Calculations on Pb2ZnReO6 (#225) (on the lattice of Ba2ZnReO6) with DFT-PBEsol yield a total magnetic moment per atom of 0.00 μB/atom.

Calculations on MgV2C4O12 (#5) with PBE+U yield a total magnetic moment per atom of 0.21 μB/atom.

With DFT-r2SCAN, we obtain for RbFeHfF7 (#63) a total magnetic moment per atom of 0.40 μB/atom.

Calculations on NaLaRu2O6 (#121) (+1.6% biaxial strain in the (001) plane) with optB88-vdW yield a total magnetic moment per atom of 0.30 μB/atom.

Calculations on Ba2FeVO6 (#25) (-4.5% biaxial strain in the (100) plane) with DFT-r2SCAN yield a total magnetic moment per atom of 0.42 μB/atom.

With LDA+U, we obtain for Bi2FeAlO6 (#148) a total magnetic moment per atom of 0.50 μB/atom.

Calculations on HfCr3N4 (#221) with DFT-PBE (remark: not the ground state) yield a total magnetic moment per atom of 1.06 μB/atom.

With SCAN, we obtain for EuH2 (Pnma) (+0.75% biaxial strain in the (001) plane) a total magnetic moment per atom of 2.33 μB/atom.

With DFT-r2SCAN, we obtain for Mn4SiO7 (#173) a total magnetic moment per atom of 0.00 μB/atom.

With DFT-PBEsol, we obtain for TiTaO4 (#65) a total magnetic moment per atom of 0.10 μB/atom.

With DFT (LDA), we obtain for L10-ordered MnGa a total magnetic moment per atom of 1.22 μB/atom.

Calculations on Cs2LiCrF6 (#164) with PBE+U yield a total magnetic moment per atom of 0.30 μB/atom.

Calculations on FeCo2NiB2 (Cm) with DFT-PBEsol yield a total magnetic moment per atom of 0.61 μB/atom.

Calculations on CuFeOSe (#156) with DFT-PBEsol (remark: not the ground state) yield a total magnetic moment per atom of 1.07 μB/atom.

With DFT (LDA), we obtain for In2MnSnTe4 (#121) (-0.8% biaxial strain in the (001) plane) a total magnetic moment per atom of 0.00 μB/atom.

With PBE+U, we obtain for AgCoNiF6 (#102) a total magnetic moment per atom of 0.00 μB/atom.

With DFT-r2SCAN, we obtain for CrNi3 (R-3m) (-3.6% biaxial strain in the (0001) plane) a total magnetic moment per atom of 0.40 μB/atom.

Calculations on mawbyite (H2PbFe2As2O10) (spins ferromagnetic) with HSEsol yield a total magnetic moment per atom of 0.59 μB/atom.

With PBE+D3(BJ), we obtain for VMoS3Se (#156) (on the lattice of NbMoS3Se) a total magnetic moment per atom of 0.14 μB/atom.

With WC, we obtain for L10 NiFe (P4/mmm) (+5.4% shear strain between [110] and [001]) a total magnetic moment per atom of 1.57 μB/atom. As measured, unstrained Fe0.5Ni0.5 (alloy, Fm-3m) has a saturation moment per atom of 1.65 μB (magnetisation).

With DFT-PBEsol, we obtain for Rh2Co3Cu3Al8 (#25) (+3.38% shear strain between [100] and [010]) a total magnetic moment per atom of 0.04 μB/atom.

Calculations on MnS (P63/mmc) (at 3 GPa) with DFT (LDA) yield a total magnetic moment per atom of 0.00 μB/atom.

Calculations on CrTaO3F2 (#63) with PBE+U yield a total magnetic moment per atom of 0.43 μB/atom.

With DFT-r2SCAN, we obtain for CdNiO2 (#227) a total magnetic moment per atom of 0.50 μB/atom.

Calculations on Sr2MnO4 (I4/mmm) (+2% uniaxial strain along [110]) with LAK yield a total magnetic moment per atom of 0.00 μB/atom.

With LDA (VWN), we obtain for RuCo (#166) (remark: not the ground state) a total magnetic moment per atom of 0.14 μB/atom.

With PBE+U, we obtain for MgCdV3O8 (#186) a total magnetic moment per atom of 0.23 μB/atom.

With DFT-PBE, we obtain for LaFe2SbO6 (#155) (on the lattice of LaSc2SbO6) a total magnetic moment per atom of 0.88 μB/atom.

With DFT-PBEsol, we obtain for an ultrathin sheet of CoClBr a total magnetic moment per atom of 1.00 μB/atom.

Calculations on RbTi2PCl6 (P4/mmm) (on the lattice of RbZr2PCl6) with DFT-PBEsol yield a total magnetic moment per atom of 0.00 μB/atom.

With DFT-PBE, we obtain for Pt3Fe (#65) (+1.5% biaxial strain in the (001) plane) a total magnetic moment per atom of 1.03 μB/atom. Experimentally, unstrained Pt3Fe (disordered fcc, Fm-3m) has a saturation moment per atom of 1 μB (disordered by cold working, low temperature).

Calculations on an ultrathin sheet of nickel(II) chloride with DFT-PBEsol yield a total magnetic moment per atom of 0.67 μB/atom.